crystal & symmetry & case & functional & remark & result & expt. \\
\hline
Ag3Au3Zn4 & C2/m & - & optB88-vdW & doubtful: it includes the strain energy of another functional's geometry & ΔH$_{mix}$ relative to Au$_3$Zn$_2$ (Immm) and Ag$_3$Zn$_2$ (Immm) -34.98 meV/atom & - \\
ScCu$_3$ & P6$_3$/mmc, hexagonal & with the lattice vectors of ScRh$_3$ & r²SCAN & - & theoretical band gap E$_g$ 0.00 eV & - \\
L12 PdCu$_3$ & - & pressurized to 3 GPa & r²SCAN & - & cell length a 3.651 angstrom; ρ 10.13 g/cc; mean nearest-neighbour (NN) spacing 2.582 angstrom & PdCu3 (L1_2, Pm-3m) at ambient pressure: a = 3.722 Å \\
ZrSn$_2$ & Cmcm, orthorhombic & - & LAK & - & mean density of states in a window of roughly ±0.2 eV centred on E$_F$ 0.290 states/eV per atom & - \\
BaLuO$_6$Br & P312, trigonal & pressurized to 6 GPa & vdW-DF2 & - & atomic volume 15.7 Å^3/atom & - \\
ordered Ge$_{0.5}$Si$_{0.5}$O$_2$ & Cmmm, orthorhombic & +1% biaxial strain parallel to (001) & rigid-ion Morse (force field) & - & atomic volume 9.0 Å^3/atom & - \\
SrLaCu & Cmcm, orthorhombic & - & HSE & without LO-TO splitting & highest Γ-point phonon frequency 126 1/cm & - \\
SiO$_2$ & P1, triclinic & - & r²SCAN & - & theoretical smallest valence-to-conduction band gap at the same k-point 6.520 eV & SiO2 (P42/mnm): optical gap 8.75 eV (single crystal, 290 K, optical absorption threshold) \\